Simulation summary

Compound  Space group  Case  experimental value  Method  Remark  Result
MgZnSn2O6  R3  -  -  HSE06  -  computed direct band gap 3.851 eV
HfSnSe4  -  sheet, +2% uniaxial strain along a shortest lattice vector, other dimensions held  -  SevenNet-0 (machine-learned potential)  -  E_strain 2.214 meV per atom; uniaxial stress as force per unit width (positive for tension) 0.821 N/m
α-cristobalite-like carbon dioxide  -  +0.5% [001] uniaxial strain  unstrained CO2 (solid, Pa-3): density = 1.627 g/cm³ (143 K)  PBE  -  a 4.072 angstrom; c-axis length 5.683 angstrom; crystal density 3.102 g/cm^3; mean nearest-neighbour (NN) spacing 1.381 angstrom; shortest C–neighbor distance in the first coordination shell 1.381 angstrom; d_max from C to its first coordination shell 1.431 angstrom
WMoTe4  P-6m2  -  -  rev-vdW-DF2  doubtful: two programs disagree under rev-vdW-DF2  hole eff. mass (directional harmonic avg.) 1.290 m_e
RhCoAl2  P4/mmm  -1.5% [100] uniaxial strain  -  PBE  -  c-axis length 2.967 angstrom; crystal density 7.131 g/cm^3; mean nearest-neighbour (NN) spacing 2.523 angstrom; shortest Al–neighbor distance in the first coordination shell 2.523 angstrom; d_max from Al to its first coordination shell 2.550 angstrom; average lateral strain 0.416 %
Ca2Hg3Ge  R-3m  +3% [11-20] uniaxial strain  -  PET-OMat-S (machine-learned potential)  -  E_strain 1.833 meV per atom; tension-positive uniaxial stress 0.358 GPa
B2 CoFe  Pm-3m  -  volume = 11.66 Å³/atom (diffraction)  PBEsol  -  volume per atom 11.0 A^3/atom
Ta2CuAl  Pmmm  -  -  SCAN  -  DOS within ~0.2 eV of EF 0.483 states/eV per atom; mean magnitude of the group velocity on the Fermi surface 4.316 10⁵ m/s
MgTi11Si8  P4/m  -  -  PET-MAD-S 1.6 (machine-learned potential)  -  B0 125 GPa
GaAlN2  P3m1  -  -  GW (G₀W₀@PBE)  -  computed Eg 4.06 eV
Ir5Ni2Pt  Pm  under 6 GPa  -  PBEsol  -  a 4.580 angstrom; cell parameter along the b axis 4.326 angstrom; c-axis length 5.322 angstrom; crystal density 20.05 g/cm^3; mean nearest-neighbour (NN) spacing 2.601 angstrom; ⟨d⟩ from the Ir site to its 12 NNs 2.654 angstrom
beta-bismuth(I) iodide  -  -  -  LDA  -  hole eff. mass (directional harmonic avg.) 0.384 m_e
SrGa2Sn  P4/mmm  under 0.5 GPa  -  r²SCAN  -  a 4.637 angstrom; c-axis length 4.515 angstrom; crystal density 5.914 g/cm^3; mean nearest-neighbour (NN) spacing 3.236 angstrom; ⟨d⟩ from the Ga site to its 12 NNs 3.250 angstrom
HfSn3O8  Pmmm  applied [100]–[001] shear of +1.5%  -  rev-vdW-DF2  -  me* 0.23 m_e
WTiS2Te2  -  sheet  -  r²SCAN  -  DOS within ~0.2 eV of EF 0.536 states/eV per atom
CrSBr  Pmmn  -  ordered moment = 3.09 μB (for Cr, at 1.8 K, by neutron diffraction, on a powder)  B3LYP  -  largest single-site spin moment (m_max) 2.816 μB
zinc-blende aluminum monophosphide  F-43m  -  smallest direct gap = 3.6 eV (298 K)  GW (G₀W₀@PBE)  -  computed direct band gap 4.230 eV
iron trichloride (FeCl3)  Pm-3m  under 2 GPa  FeCl3 (rhombohedral) at ambient pressure: ordered moment = 4.3 μB (for Fe, neutron diffraction)  SCAN  -  largest single-site spin moment (m_max) 3.771 μB
CoCuAl  P3m1  -  -  WC  doubtful  net magnetization 0.28 μ_B/atom
Ti2V2Mn2FeCo  P4mm  -  -  SevenNet-0 (machine-learned potential)  -  volume per atom 12.4 A^3/atom
GeSi4  C2/m  -  Si0.8Ge0.2 (alloy, Fd-3m): Young's modulus = 141 GPa (polycrystal, n-type, spark plasma sintered, nanoindentation), Poisson's ratio = 0.235 (polycrystal, n-type, ball milled and hot pressed), nanoindentation hardness = 13.7 GPa (polycrystal, n-type, ball milled, spark plasma sintered)  PBEsol  -  Hill shear modulus 59.60 GPa; E_Hill 146.1 GPa; Poisson's ratio (Voigt–Reuss–Hill average) 0.226; calculated Vickers hardness (empirical relation) 8.999 GPa; vL (polycrystal) 7.497 km s⁻¹
Na4SeSO8  F222  -1.2% uniaxial strain along [100]  -  r2SCAN+D3(BJ)  doubtful  hole eff. mass (directional harmonic avg.) 4.542 m_e
Fe9PtPdNi  Amm2  under biaxial strain of -3% in the (100) plane  -  PBEsol  -  DOS within ~0.4 eV of EF 1.175 states/eV per atom; spin polarization P close to the Fermi level -31.55 %; largest single-site spin moment (m_max) 2.586 μB; direction-averaged in-plane stress σip (positive for tension) -4.175 GPa
TaNbMo2Co8  P3m1  +1% [1-100] uniaxial strain  -  PBEsol  doubtful  net magnetization 0.12 μ_B/atom